In the lab, unstrained Li2O (Fm-3m) shows an electronic permittivity of 2.68 (infrared reflectivity). In the lab, unstrained Li2O (antifluorite (C1), Fm-3m) shows a refractive index of 1.644 (at 589 nm). When cubic Li2O in Fm-3m, cubic (uniaxial ε_[001] = +4.5%, ε⊥ = 0) is calculated with BLYP, the lowest zone-center optical phonon frequency (negative if imaginary) is 374.6 cm-1, the relative permittivity εr (electronic contribution, averaged over directions) is 2.782, the n∞ (orientational average) is 1.668 and the birefringence n∥ − n⊥ relative to the optic axis is -0.001.
When tetragonal Ti2RhAl8 in P4/mmm, tetragonal is calculated with HSE (remark: doubtful: it includes the strain energy of another functional's geometry), the E_form is -0.6 eV atom⁻¹.
When monoclinic Mg2Zn2SnGeO8 in C2/m, monoclinic is calculated with rigid-ion Morse (force field), the G_Hill is 73.02 GPa, the E_Hill is 190.2 GPa, the Γ-point frequency of the computational cell's topmost phonon branch is 815.7 cm-1, the mixing enthalpy with respect to Imma MgZnSnO4 and Imma MgZnGeO4 is 10.39 meV per atom, the ν_VRH is 0.302 and the vL (polycrystal) is 6.897 km s⁻¹.
When Sc3GaN4 in I4/mmm (at 7.5 GPa) is calculated with GGA-PBEsol, the lowest zone-center optical phonon frequency (negative if imaginary) is 137.0 cm-1.
We ran GGA-PBEsol on cubic BaSrAlNbO6 in F-43m, cubic and found that its incompressibility is 177 GPa.
We ran PET-OMat-S (machine-learned potential) on MgZrRh in P4/nmm (remark: without LO-TO splitting) and found that its highest optical phonon frequency at Γ is 293 cm-1.
When trigonal TiGe2O6 in P-31m, trigonal is calculated with r2SCAN+D3(BJ) (remark: without LO-TO splitting), the highest optical phonon frequency at Γ is 777 cm-1.
When orthorhombic Ca2AsN3 in Cmc21, orthorhombic is calculated with r²SCAN, the relative permittivity εr (electronic contribution, averaged over directions) is 4.589 and the n∞ (orientational average) is 2.142.
When orthorhombic K3Na6As2P in Immm, orthorhombic (under biaxial strain of +3% in the (010) plane) is calculated with HSE, the largest K–ligand distance in the first coordination shell is 3.236 Å and the out-of-plane strain ε⊥ for the (010) orientation is -2.096 %.
When rhombohedral InAl4P4As in R3m, rhombohedral is calculated with r2SCANh, the calculated band gap Eg is 2.0 eV.
We ran GGA-PBEsol on rhombohedral LuInSe2 in R3m, rhombohedral (under biaxial strain of -0.5% in the (0001) plane) and found that its strain energy is 0.325 meV per atom and its mean in-plane normal stress in the tension-positive convention is -0.398 GPa.
When tetragonal Na2TlPS4 in I-42m, tetragonal is calculated with PET-OMat-S (machine-learned potential), the C44 is 9.31 GPa, the ν_VRH is 0.390, the vL (polycrystal) is 3.121 km s⁻¹, the polycrystalline shear wave velocity is 1.325 km s⁻¹ and the θD from the mean sound velocity is 150.9 K.
When trigonal Na2ThP2 in P-3m1, trigonal ([0001] axis strained uniaxially by +3%) is calculated with LDA (VWN), the calculated smallest valence-to-conduction band gap at the same k-point is 1.538 eV.
We ran r2SCAN+SOC on orthorhombic Mo4IrPt3 in Amm2, orthorhombic and found that its volume per atom is 15 Å3/atom.
When tetragonal RhCuAl3 in I4mm, tetragonal is calculated with MACE-MPA-0 (machine-learned potential), the C44 is 1.98 GPa, the ν_VRH is 0.427, the vL (polycrystal) is 4.801 km s⁻¹, the polycrystalline shear wave velocity is 1.710 km s⁻¹ and the θD from the mean sound velocity is 239.4 K.
We ran GGA-PBEsol on orthorhombic BeZn3S2Se2 in Cmm2, orthorhombic and found that its directionally averaged hole effective mass (harmonic mean) is 0.397 mₑ, its G_Hill is 36.39 GPa, its E_Hill is 94.00 GPa, its ν_VRH is 0.291 and its vL (polycrystal) is 5.191 km s⁻¹.